First-principles data

Pd₄B₃ [C2/c] | SevenNet-0 (machine-learned potential) | formation energy -0.1 eV per atom
rubidium-intercalated graphite (RbC₈), pressure: 8 GPa | PBE+D3(BJ) | theoretical band gap 0.0 eV; vs measured: RbC8 (Fddd) at ambient pressure: band gap = 0 eV (a metal, no gap)
Sc₂Ge₃Te₆ [R3m], ε_biax = +2% in the (0001) plane, all other strains zero | rev-vdW-DF2 | mean distance to the nearest neighbour 2.860 Å | shortest distance from Ge to its first shell of neighbours 2.807 Å | longest distance from Ge to its first shell of neighbours 2.826 Å
Pb₆S₅Se [C2/m], ε_biax = +3% in the (001) plane | r2SCAN | lattice constant a 19.08 Å | lattice constant b 4.377 Å | lattice constant c 8.339 Å | density 7.314 g/cm³ | mean distance to the nearest neighbour 3.009 Å | shortest distance from Pb to its first shell of neighbours 2.977 Å
CsHClF [Ima2], ε_biax = -1% in the (010) plane | PBEsol | longest distance from F to its first shell of neighbours 1.031 Å
Zn₄MgO₅ [Cm], ε_biax = -3.6% in the (100) plane, all other strains zero | LDA | electron effective mass 0.20 electron masses
zirconium disulfide (ZrS₂), two-dimensional (2D) nanosheet | PBEsol | mean in-plane Young's modulus of the sheet 75.65 N/m
InAlPBi [R3m] | MACE-MPA-0 (machine-learned potential) (remark: without LO-TO splitting) | highest zone-center phonon 384 cm⁻¹
FeTa₄Te₄Se₄ [F4̄3m] | PBEsol (remark: not the ground state) | magnetic moment 0.3 μB per atom
TaTiSi₂ [Pm] | r2SCAN | lattice constant a 4.526 Å | lattice constant b 7.501 Å | lattice constant c 7.117 Å | density 7.834 g/cm³ | mean distance to the nearest neighbour 2.571 Å | β of the conventional cell 90.01 °
double perovskite NbScBa₂O₆ [Fm3̄m] | PBE+D3(BJ) | bulk modulus 152 GPa
Sn₃TiS₈ [R3̄m] | SevenNet-l3i5 (machine-learned potential) (remark: without LO-TO splitting) | highest zone-center phonon 299 cm⁻¹
HGaO₂ [Pnnm] | r2SCAN | energy relative to the Pmn21 structure 13.26 meV/atom
Ge₄SSeTe₂ [Pm] | HSE06@PBE | theoretical smallest direct gap 1.151 eV
sulfur (S) [P3₁21] | PBEsol | theoretical band gap 2.0 eV; vs measured: S (Fddd): band gap = 2.6 eV (300 K)
hexagonal close-packed cadmium | PET-OMat-S (machine-learned potential) | volume 23 Å³ per atom; vs measured: volume = 21.59 Å³/atom (diffraction)
Si₃C₂Ge [Cmc2₁] | PW91 (remark: doubtful) | density of states within about 0.4 eV of the Fermi level 0.204 states/eV per atom
zinc blende indium bismuthide | PBEsol | lattice constant a 6.721 Å | density 7.083 g/cm³ | mean distance to the nearest neighbour 2.910 Å | shortest distance from Bi to another atom 2.910 Å
PdSe₂O₅ [C2/c] | HSE06@PBE | theoretical smallest direct gap 2.553 eV
Ti₂ZrPb₃O₉ [Cm] | LAK | theoretical band gap 2.7 eV
Al₅Cu₅Ru₂ [R3], ε_biax = +2% in the (0001) plane | PBE | strain normal to the (0001) plane -1.454 %
orthorhombic germanium monosulfide, ε_biax = +1% in the (100) plane | rev-vdW-DF2 | theoretical band gap 1.3 eV; vs measured: unstrained GeS (orthorhombic, Pnma): band gap = 1.65 eV (direct)
Ge₂Si₃ [Cm] | PBE | theoretical band gap 0.6 eV
vanadium monoselenide (VSe) [Fm3̄m], NaCl-type starting structure | SCAN (remark: not the ground state; doubtful: so small a gap may close between the k-points) | theoretical band gap 0.0 eV
geikielite (magnesium titanate) [R3̄] | PBE | volume 11 Å³ per atom; vs measured: volume = 10.26 Å³/atom (diffraction)
4H-silicon carbide [P6₃mc], strained +3.6% in shear between [112̄0] and [11̄00] | GW (G₀W₀@PBE) | theoretical band gap 2.8 eV; vs measured: unstrained SiC (4H, P63mc): band gap = 3.26 eV (indirect)
gallium phosphate (GaPO₄) [I4̄], uniaxially strained by +1.2% along [110] | PBEsol | electron effective mass 0.56 electron masses
Nb₂BiKO₆ [Fm3̄m] | r2SCAN | volume 13 Å³ per atom
chalcopyrite zinc germanium phosphide [I4̄2d], uniaxially strained by +1% along [001] | r2SCAN+D3(BJ) | electron effective mass 0.36 electron masses
niobium diselenide (NbSe₂), two-dimensional (2D) nanosheet | r2SCAN | work function 5.0 eV
CuCo [Cmmm] | r2SCAN | magnetic moment 0.9 μB per atom
LiH [Fm-3m] | PBE | shear modulus (Hill average) 44.37 GPa | Young's modulus (Hill average) 95.27 GPa | elastic constant C11 84.77 GPa | elastic constant C12 13.48 GPa | elastic constant C44 51.36 GPa; vs measured: shear modulus = 35.6 GPa (polycrystal, 298 K, 7Li isotope, ultrasound), Young's modulus = 78.1 GPa (polycrystal, 298 K, 6Li isotope, ultrasound), C11 = 66.8 GPa (single crystal, 298 K, 7Li isotope, adiabatic), C12 = 14.8 GPa (NaCl type, single crystal, 298 K, 7Li isotope, ultrasonic), C44 = 45.01 GPa (single crystal, 298 K, natural Li isotopes, adiabatic)